| compound | symmetry | case | theory | result | observed |
|---|---|---|---|---|---|
| B2 TiRu | - | iron at the titanium position (FeTi), 1 out of 16 | DFT-r2SCAN | cell parameter a 3.062 Å; mean dopant–neighbour distance over the 8 closest atoms 2.664 Å; ΔV/V (per-atom volumes) -0.489 % | - |
| CsIrS₂ | P6₃/mmc | chlorine substitutional on sulfur, 1 in every 16 substituted | DFT-r2SCAN | cell parameter a 3.773 Å; cell length c 14.61 Å; mean dopant–neighbour distance over the 3 closest atoms 2.616 Å; ΔV/V (per-atom volumes) 0.713 % | - |
| MgYScAl | F$\bar{4}$3m, #216 | - | DFT-r2SCAN | cell parameter a 7.148 Å; D$_{calc}$ 3.367 g cm⁻³; avg. NN distance r$_{NN}$ 3.095 Å; shortest interatomic distance 3.095 Å | - |
| AgAlGeO$_4$ | I$\bar{4}$, #82 | lead at the aluminum position (PbAl), 1 out of 5 | DFT-r2SCAN | cell parameter a 5.125 Å; cell length c 7.936 Å; mean dopant–neighbour distance over the 4 closest atoms 2.195 Å; ΔV/V (per-atom volumes) 4.072 % | - |
| Ti$_2$RhPtCu$_2$Al$_2$ | P$\bar{4}$m2, #115 | - | DFT-r2SCAN | cell parameter a 4.294 Å; cell length c 6.094 Å | - |
| Na$_2$S$_2$O$_7$ | P$\bar{1}$, #2 | - | DFT-HSE06 | cell parameter a 6.809 Å; unit cell dimension b 6.928 Å; cell length c 6.958 Å | - |
| Pd2AgZn | Fm-3m | Pt substituting for Pd, 1 in 16 | DFT-r2SCAN | cell parameter a 6.220 Å; mean dopant–neighbour distance over the 8 closest atoms 2.695 Å; ΔV/V (per-atom volumes) 0.059 % | - |
| Pb$_3$SnS$_4$ | P$\bar{1}$, #2 | - | DFT-HSE06 | cell parameter a 4.194 Å; unit cell dimension b 7.263 Å; cell length c 7.267 Å | - |
| Ti$_2$PBi | P6$_3$/mmc, #194 | - | DFT-r2SCAN | cell parameter a 3.677 Å; cell length c 12.85 Å | - |
| Ca$_3$Cu$_2$Zn$_2$P$_4$ | P$\bar{3}$m1, #164 | - | DFT-r2SCAN | cell parameter a 4.014 Å; cell length c 14.68 Å | a = 4.034, c = 14.604 Å (diffraction) |
| Y$_3$IrPdAgIn$_3$ | P3, #143 | magnesium at the indium position (MgIn), 1 out of 9 | DFT-r2SCAN | cell parameter a 7.772 Å; cell length c 3.791 Å; mean dopant–neighbour distance over the 4 closest atoms 2.829 Å; ΔV/V (per-atom volumes) -0.071 % | - |
| YPt$_2$Si | Pnma, #62 | aluminum at the silicon position (AlSi), 1 out of 8 | DFT-r2SCAN | cell parameter a 7.312 Å; unit cell dimension b 6.939 Å; cell length c 5.530 Å; mean dopant–neighbour distance over the 9 closest atoms 2.713 Å; ΔV/V (per-atom volumes) 0.548 % | - |
| ordered Cd$_{0.75}$Zn$_{0.25}$Se | P$\bar{4}$3m, #215 | - | DFT-r2SCAN | cell parameter a 6.022 Å | - |
| InSe$_3$ | P1, #1 | - | r²SCAN+D3(BJ) | cell parameter a 4.089 Å; unit cell dimension b 6.971 Å; cell length c 8.969 Å | - |
| K$_3$SiTe$_3$ | C2/m, #12 | boron at the silicon position (BSi), 1 out of 4 | DFT-r2SCAN | cell parameter a 9.703 Å; unit cell dimension b 13.61 Å; cell length c 8.953 Å; mean dopant–neighbour distance over the 4 closest atoms 2.238 Å; ΔV/V (per-atom volumes) -1.311 % | - |
| Mg$_6$CuGaO$_8$ | P4/mmm, #123 | - | DFT-r2SCAN | cell parameter a 4.205 Å; cell length c 8.562 Å | - |
| In$_4$P$_2$AsSb | P$\bar{4}$m2, #115 | - | DFT-HSE06 | cell parameter a 4.321 Å; cell length c 12.23 Å | - |
| AgIn2PSe2 | I-4m2 | Bi substituting for Se, 1 in 10 | DFT-HSE06 | cell parameter a 4.213 Å; cell length c 18.79 Å; mean dopant–neighbour distance over the 4 closest atoms 2.874 Å; ΔV/V (per-atom volumes) 1.469 % | - |
| Au$_{12}$Ge | Im$\bar{3}$, #204 | copper at the gold position (CuAu), 8.33% Cu substitution | DFT-r2SCAN | cell parameter a 7.690 Å; mean dopant–neighbour distance over the 11 closest atoms 2.820 Å; ΔV/V (per-atom volumes) -2.227 % | - |
| BaAg$_2$Sn$_2$ | Fmmm, #69 | - | DFT-r2SCAN | cell parameter a 6.845 Å; unit cell dimension b 6.866 Å; cell length c 11.50 Å; D$_{calc}$ 7.254 g cm⁻³; avg. NN distance r$_{NN}$ 2.996 Å; mean interatomic distance between tin and its 5 nearest neighbouring atoms 2.830 Å | BaAg2Sn2 (ThCr2Si2 type, I4/mmm): density = 7.47 g/cm³ (X-ray density, X-ray diffraction) |
| BaSrSnS$_4$ | P2$_1$/m, #11 | - | DFT-HSE06 | cell parameter a 7.082 Å; unit cell dimension b 6.991 Å; cell length c 8.561 Å; D$_{calc}$ 3.880 g cm⁻³; avg. NN distance r$_{NN}$ 2.569 Å; ∠(a, c) of the conventional cell 107.6 deg | - |
| TiCrAl$_4$Ga$_2$ | P4/mmm, #123 | - | DFT-PBEsol | cell parameter a 3.763 Å; cell length c 8.384 Å; D$_{calc}$ 4.858 g cm⁻³; avg. NN distance r$_{NN}$ 2.661 Å; mean interatomic distance between aluminum and its 12 nearest neighbouring atoms 2.765 Å; mean interatomic distance between gallium and its 12 nearest neighbouring atoms 2.765 Å | - |
| Sn$_2$Si$_7$C | R3m, #160 | - | DFT-r2SCAN | cell parameter a 3.866 Å; cell length c 47.79 Å | - |
| PbSnSe2 | P4/nmm | Cl substituting for Se (next to 1 Pb and 5 Sn), 6.25% Cl | DFT-PBEsol | cell parameter a 4.272 Å; cell length c 12.07 Å; mean dopant–neighbour distance over the 6 closest atoms 3.091 Å; ΔV/V (per-atom volumes) 0.952 % | - |
| CdCN$_2$ | R$\bar{3}$m, #166 | chromium at the cadmium position (CrCd), 1 out of 8 | DFT-r2SCAN | cell parameter a 3.512 Å; cell length c 14.50 Å; mean dopant–neighbour distance over the 6 closest atoms 2.226 Å; ΔV/V (per-atom volumes) -2.343 % | - |
| Nb4Mo3Ni | Pmmm | - | DFT-PBEsol | cell parameter a 3.201 Å; unit cell dimension b 4.460 Å; cell length c 8.850 Å; D$_{calc}$ 9.438 g cm⁻³; avg. NN distance r$_{NN}$ 2.701 Å; mean interatomic distance between nickel and its 8 nearest neighbouring atoms 2.724 Å | - |
| Ga3AlN2As2 | Pm | - | DFT-r2SCAN | cell parameter a 5.982 Å; unit cell dimension b 3.546 Å; cell length c 6.194 Å | - |
| ZnGa$_2$Se$_4$ | Fd$\bar{3}$m, #227 | - | DFT-PBEsol | cell parameter a 10.65 Å; D$_{calc}$ 5.720 g cm⁻³; avg. NN distance r$_{NN}$ 2.493 Å; mean interatomic distance between gallium and its 6 nearest neighbouring atoms 2.579 Å | ZnGa2Se4 (defect chalcopyrite, I-4): density = 5.21 g/cm³ (structure type marked uncertain) |
| MoAl | P4/nmm, #129 | - | DFT-r2SCAN | cell parameter a 3.214 Å; cell length c 5.896 Å; D$_{calc}$ 6.705 g cm⁻³; avg. NN distance r$_{NN}$ 2.687 Å; shortest interatomic distance 2.653 Å | - |
| ordered Ga$_{0.75}$Al$_{0.25}$P | C222$_1$, #20 | indium at the gallium position (InGa) (site 1 of 2), 1 out of 12 | DFT-r2SCAN | cell parameter a 10.97 Å; unit cell dimension b 10.97 Å; cell length c 5.488 Å; mean dopant–neighbour distance over the 4 closest atoms 2.515 Å; ΔV/V (per-atom volumes) 1.516 % | - |
| In4N2PSb | Amm2 | - | DFT-r2SCAN | cell parameter a 3.848 Å; unit cell dimension b 8.011 Å; cell length c 11.46 Å | - |
| ScAlGe | P4/nmm, #129 | tantalum at the scandium position (TaSc), 1 out of 8 | DFT-r2SCAN | cell parameter a 3.844 Å; cell length c 7.187 Å; mean dopant–neighbour distance over the 9 closest atoms 2.834 Å; ΔV/V (per-atom volumes) -1.280 % | - |